| Formula | Symmetry | System | Theory | Volume per atom [Å^3/atom] | measured |
|---|---|---|---|---|---|
| Ca₂SbPtN₂ | Pmmm, orthorhombic | - | PBEsol | 17.8 | - |
| Ta3W2Mo | Cmmm | - | r2SCAN+SOC | 16.8 | - |
| Cu₅Au₂Ag | Cmmm, orthorhombic | - | PBEsol | 13.5 | - |
| CoTeI | Pmmn, orthorhombic | - | rVV10 | 27.0 | - |
| AlBaP₂O₈ | P3̄m1, trigonal | - | r2SCAN | 13.5 | - |
| rhombohedral MoS₂ | - | -2% uniaxial deformation along [11̄00] | PET-MAD-S 1.6+D3(BJ) (machine-learned potential) | 17.6 | unstrained MoS2 (R3m): volume 17.68 Å³/atom (diffraction) |
| RuMnTa₂ | Fm3̄m, cubic | - | HSE06 | 14.9 | - |
| Ga₃InBAs₅ | R3m, rhombohedral | - | r2SCAN | 22.1 | - |
| chalcopyrite MgGeP₂ | - | (100)-plane biaxial strain: +1% | HISS+SOC | 22.0 | - |
| Al₈P₅Sb₃ | Pm, monoclinic | - | HSE06 | 23.5 | - |
| LiCsTeCl₆ | P312, trigonal | under 4 GPa | LDA | 24.9 | - |
| Mg₂Ba₂TeSe₃ | Pm, monoclinic | - | r2SCAN | 29.3 | - |
| GaFe₇ | I4/mmm, tetragonal | (110)-plane biaxial strain: +3% | r2SCAN | 12.1 | - |
| α-Rb₂Te | Pnma, orthorhombic | - | SCAN+rVV10 | 45.3 | - |
| NaAsSe₂ | R3̄m, rhombohedral | - | PBEsol | 22.6 | NaAsSe2 (Pc): volume 25.47 Å³/atom (100 K, diffraction) |
| gahnite (Al₂ZnO₄) | - | -1.5% uniaxial deformation along [110] | mBEEF | 9.4 | unstrained Al2ZnO4 (Fd-3m): volume 9.46 Å³/atom (diffraction) |
| Ag₂MgSrSi₂ | P3̄m1, trigonal | - | TM | 20.2 | - |
| SnMg₄Se₂Te₃ | R3m, rhombohedral | (0001)-plane biaxial strain: +1% | PBEsol | 25.0 | - |
| AlLi₅O₄ | P2/m, monoclinic | - | r2SCAN | 7.8 | AlLi5O4 (Pmmn): volume 9.35 Å³/atom (diffraction) |
| TiAsH | F4̄3m, cubic | - | MS2 | 15.7 | - |
| Si5GeSn4 | I-4m2 | - | r2SCAN | 26.0 | - |
| InCdSc₂ | Fm3̄m, cubic | - | AM05 | 21.5 | - |
| GaZnScGe | Pmmm, orthorhombic | - | mBEEF | 16.7 | - |
| ScAgCuGa | F-43m | - | PBEsol | 15.7 | - |
| Lu₂AgAsSe₂ | I4̄m2, tetragonal | - | r2SCAN+SOC | 29.9 | - |
| FeCa₂O₃ | P3̄m1, trigonal | - | r2SCAN+rVV10 | 12.1 | - |
| GaZn₂Rh₆Hf₃ | Immm, orthorhombic | - | PBEsol | 14.9 | - |
| InZnTiNb | P4mm, tetragonal | - | r2SCAN-L | 17.4 | - |
| Zn₂Cd₂BeTe₅ | Imm2, orthorhombic | - | PBEsol | 29.0 | - |
| Cu₄PdNb | F4̄3m, cubic | - | PBEsol | 12.7 | - |
| calcite-type MgCO₃ | - | under 5 GPa | r2SCAN | 8.9 | MgCO3 (R-3c) at ambient pressure: volume 9.29 Å³/atom (diffraction) |
| GaCu₂Ba | R3̄m, rhombohedral | - | MS-B86bl | 22.6 | - |